Computed values

When CuZnHgBSe4 (I-4) (+1% uniaxial strain along [100]) is calculated with HSE06, the calculated electronic band gap is 1.27 eV. When orthorhombic MnFe<sub>2</sub>Pd<sub>2</sub>Ni<sub>7</sub> (Pmm2) ((001) biaxial strain, ε = -1.5%) is calculated with vdW-DF, the calculated electronic band gap is 0.00 eV. When tetragonal Cu<sub>2</sub>Bi<sub>2</sub>O<sub>2</sub>SSe (P4mm) is calculated with SCAN0, the calculated electronic band gap is 2.08 eV. As measured, BiCuOS0.5Se0.5 (alloy, P4/nmm) has a band gap of 0.89 eV (infrared diffuse reflectance). We ran HSE06 on monoclinic Cu<sub>2</sub>SiSe<sub>3</sub> (Cc) and found that its calculated electronic band gap is 1.43 eV. We ran r2SCAN on hexagonal SiAs<sub>2</sub>O<sub>7</sub> (P6<sub>3</sub>/m) and found that its calculated electronic band gap is 4.06 eV. When trigonal ZrNb<sub>2</sub>Si<sub>2</sub>C<sub>5</sub> (P3m1) (P3m1 ordering, 40% unlike pairs) is calculated with HSE06, the calculated electronic band gap is 0.00 eV. When monoclinic Mg<sub>6</sub>Te<sub>5</sub>Se (C2/m) (-2.4% [010] uniaxial strain) is calculated with TPSSh, the calculated electronic band gap is 1.12 eV. When rhombohedral CuScSeTe (R3m) (under uniaxial strain of -4.5% in the [11-20] direction, other dimensions fixed) is calculated with mTASK, the calculated electronic band gap is 0.28 eV. We ran HSE12s on rhombohedral ScIn<sub>3</sub>S<sub>6</sub> (R32) (R32 ordering, 38% unlike pairs) and found that its calculated electronic band gap is 2.36 eV. We ran PBEsol+U on monoclinic BeCd<sub>2</sub>Te<sub>2</sub>Se (Cm) (in the BeZn<sub>2</sub>Te<sub>2</sub>Se lattice) and found that its calculated electronic band gap is 0.96 eV. We ran AM05 on stannite Cu2CdSnSe4 (I-42m) and found that its calculated electronic band gap is 0.00 eV. In experiments on it, the band gap is 0.89 eV (tetragonal). When trigonal tristrontium dibismuthide (P-3m1) is calculated with HSE06, the calculated electronic band gap is 0.64 eV. We ran HSE06 on trigonal ScGe<sub>2</sub>SbTe<sub>5</sub> (P3m1) ((0001) biaxial strain, ε = +2%) and found that its calculated electronic band gap is 0.61 eV. We ran vdW-DF2 on tetragonal Nb<sub>4</sub>Ir<sub>4</sub>Ga<sub>2</sub>BiSb (I-4) (sheared by +6.75% between the [110] and [001] axes) and found that its calculated electronic band gap is 0.26 eV. When Lu (P63/mmc) (+1.5% uniaxial strain along [11-20], other dimensions held) is calculated with HSE06, the calculated electronic band gap is 0.00 eV. When unstrained Lu (P63/mmc) is measured, the band gap is 0 eV (a metal, no gap). We ran HSE06 on cubic Ti<sub>4</sub>Nb<sub>4</sub>W<sub>4</sub>CoCu<sub>3</sub> (P-43m) and found that its calculated electronic band gap is 0.00 eV. When ZrIr2Co (P4/mmm) (-1.2% biaxial strain in the (100) plane) is calculated with HISS+SOC, the calculated electronic band gap is 0.00 eV. We ran r2SCAN on orthorhombic SrPdIrAl<sub>5</sub> (Imm2) and found that its calculated electronic band gap is 0.00 eV. When monoclinic ordered Hf<sub>0.75</sub>Zr<sub>0.25</sub>PdGe (Pm) ((001) biaxial strain, ε = +0.5%) is calculated with r2SCAN, the calculated electronic band gap is 0.00 eV. When triclinic ordered Ta<sub>1.5</sub>Nb<sub>0.5</sub>SnS<sub>6</sub> (P1) is calculated with HSE06, the calculated electronic band gap is 1.16 eV. We ran GW (G0W0@r²SCAN) on Te2SeSO8 (Cm) (+1% uniaxial deformation along [010], cell otherwise fixed) and found that its calculated electronic band gap is 4.51 eV. We ran r2SCAN on cubic V<sub>6</sub>CuCo (Pm-3) and found that its calculated electronic band gap is 0.00 eV. We ran r²SCAN+D3(BJ) on rock-salt indium monoantimonide (Fm-3m) (P = 1 GPa) and found that its calculated electronic band gap is 0.00 eV. In the lab, InSb (ZnS type, F-43m) at ambient pressure shows a band gap of 0.17 eV (298 K). When Bi2TeI (R-3m) (-0.8% biaxial strain in the (0001) plane) is calculated with rev-vdW-DF2, the calculated electronic band gap is 0.00 eV.